tetragonal ordered Sc<sub>3</sub>In<sub>0.25</sub>Al<sub>0.75</sub> in P4/mmm, #123, Tl-for-Al substitution (site 2 of 2), 1 out of 6
functional: DFT-r2SCAN
a: 4.464 Å
c: 17.85 Å
⟨d<sub>NN</sub>⟩ (dopant site, 12-fold coordination): 3.185 Å
change in average atomic volume: 0.807 %

trigonal Ti<sub>5</sub>NbAl<sub>2</sub>C<sub>4</sub> in P3m1, #156
functional: DFT-r2SCAN
a: 3.081 Å
c: 18.66 Å

tetragonal CoNi<sub>3</sub>Cu<sub>4</sub> in P4mm, #99, Cd-for-Cu substitution (site 2 of 3), 1 out of 16
functional: DFT-r2SCAN
a: 3.546 Å
c: 7.165 Å
⟨d<sub>NN</sub>⟩ (dopant site, 12-fold coordination): 2.596 Å
change in average atomic volume: 2.238 %

orthorhombic PbZrO<sub>3</sub> in Amm2, #38
functional: DFT-HSE06
a: 4.131 Å
b-axis length: 5.879 Å
c: 6.012 Å
density: 7.879 g/cm3
mean nearest-neighbour distance: 2.094 Å
mean bond length at the Pb site for 5-fold coordination: 2.582 Å
observed: a = 4.134, b = 5.89, c = 5.897 Å (diffraction, on the paper's own axes); PbZrO3 (Pbam): density 8.3 g/cm³